GGA-PBEsol gives IrAsS [Pca21] a G_H of 118.8 GPa, a polycrystalline Young's modulus (Hill) of 295.2 GPa, a Voigt-Reuss-Hill Poisson ratio ν_VRH of 0.242, an isotropic aggregate V_P of 5.817 km/s and an aggregate shear-wave velocity V_S of 3.393 km/s. rigid-ion Morse (force field) predicts that pyrite-type SnO2 [Pa-3] (+1.5% shear strain between [110] and [001]) (remark: without LO-TO splitting) has a maximum zone-center phonon frequency (no LO-TO splitting) of 776 cm-1. When unstrained SnO2 (rutile, P42/mnm) is measured, the highest zone-centre phonon is 782 cm⁻¹ (single crystal, B2g, Raman active). r²SCAN predicts that ZrIr2Zn [P4/mmm] (remark: doubtful) has an average Fermi velocity of 5.884 10⁵ m/s. HSE predicts that Ti3Zn2Cd [Cmmm] has a calculated band gap of 0.00 eV. HSE predicts that bismuth triselenide (Bi2Se3) [P21/m] has a calculated band gap of 1.52 eV. Measurements on Bi2Se3 (tetradymite, R-3m) find a band gap of 0.27 eV (298 K). HSE predicts that BaAu [P63/mmc] has an atomic volume of 35.6 Å^3/atom. Measurements on BaAu (Pnma) find a volume of 32.83 Å³/atom (diffraction). HSE predicts that MnGa [P213] (10 GPa) has a lowest optical phonon frequency at Γ (imaginary shown as negative) of -55.47 cm-1. HSE predicts that Ta8Al [I4/mmm] (+0.5% biaxial strain parallel to (001)) has a N(E) within ~0.2 eV of E_F of 0.745 states/eV per atom, a strain energy of 0.705 meV per atom and a mean in-plane stress σ_∥ (positive = tensile) of 1.017 GPa. GGA-PBEsol predicts that CoCuPd8 [Cmmm] (9 GPa) has an atomic volume of 13.4 Å^3/atom. SOGGA gives CsPH2 [Imm2] a conduction-band effective mass of 0.62 m_e. r²SCAN+SOC gives PtRh3Cu2Al6 [I4mm] (remark: doubtful: the cell and its end members may not have kept one structure) a mixing enthalpy with respect to P4/mmm Rh2CuAl3 and P4/mmm Pt2CuAl3 of 3.710 meV per atom. DD-PBE0 predicts that bismuth orthotantalate (BiTaO4) [Cm] has a calculated lowest direct band-gap energy E_dir of 5.134 eV. When BiTaO4 (P-1) is measured, the band gap is 2.77 eV (powder, UV-visible diffuse reflectance). GGA-PBEsol predicts that Mo4Rh [R-3m] has a C33 of 462.9 GPa, a C44 of 97.00 GPa, a directionally averaged bare plasma frequency of 5.197 eV, an intraband plasma frequency ω_p (E ∥ ab) of 4.801 eV, a ⟨ρλ⟩ (orientational average) of 8.197 10⁻¹⁶ Ω m² and a resistivity–mean free path product in the basal plane of 9.280 10⁻¹⁶ Ω m². TPSS gives ordered Mg0.5Zn0.5O [P-6m2] (+3% (10-10) biaxial strain, out-of-plane dimension fixed) a calculated lowest direct band-gap energy E_dir of 1.843 eV. Measurements on Mg0.5Zn0.5O (alloy, P63mc) find a band gap of 4.5 eV (film). mBEEF predicts that InBN2 [P-4m2] has a conduction-band effective mass of 0.18 m_e. PBEsol+SOC predicts that FeGe2 [I4/mcm] has a net magnetic moment μ of 0.40 Bohr magnetons per atom. GGA-PBEsol predicts that MnIrCoGe [F-43m] (12 GPa) has a N(E) within ~0.2 eV of E_F of 0.264 states/eV per atom, an average Fermi velocity of 5.724 10⁵ m/s, a spin polarization ratio near the Fermi energy of 91.72 % and a largest on-site spin moment of 3.239 μB. r²SCAN+SOC predicts that ScAu4Zn3 [P4/mmm] has a N(E) within ~0.2 eV of E_F of 0.320 states/eV per atom. TPSSh predicts that lime (calcia) (uniaxially strained by +1.6% along [110], zero transverse strain) has a calculated band gap of 4.66 eV. When unstrained CaO (NaCl type, Fm-3m) is measured, the band gap is 7.0 eV (approximate value). HSE06+D3(BJ) gives Sn4TiS4Se6 [P3m1] a calculated band gap of 0.89 eV. r²SCAN predicts that ordered Pd2Ge0.5Si0.5 [P4mm] has a N(E) within ~0.2 eV of E_F of 0.158 states/eV per atom, a directionally averaged bare plasma frequency of 3.366 eV, an intraband plasma frequency ω_p (E ∥ ab) of 3.479 eV, a Drude plasma frequency for light polarized along c of 3.126 eV, a ⟨ρλ⟩ (orientational average) of 31.19 10⁻¹⁶ Ω m² and a resistivity–mean free path product in the basal plane of 28.33 10⁻¹⁶ Ω m². GGA-PBEsol predicts that CuHg2ScSe4 [I-4] (on the lattice of CuHg2AlSe4) (remark: without LO-TO splitting) has a maximum zone-center phonon frequency (no LO-TO splitting) of 294 cm-1. HSE03 gives TaCo2B2 [I4/mmm] (-2.25% biaxial strain in the (110) plane) an atomic volume of 9.1 Å^3/atom. r²SCAN gives Sc3C2 [P-3m1] a unit-cell parameter a of 3.366 angstrom, a c-axis length of 8.485 angstrom, a volumetric mass density of 3.169 g/cm^3, an avg. NN distance r_NN of 2.242 angstrom and a d_min(Sc–any atom) of 2.196 angstrom.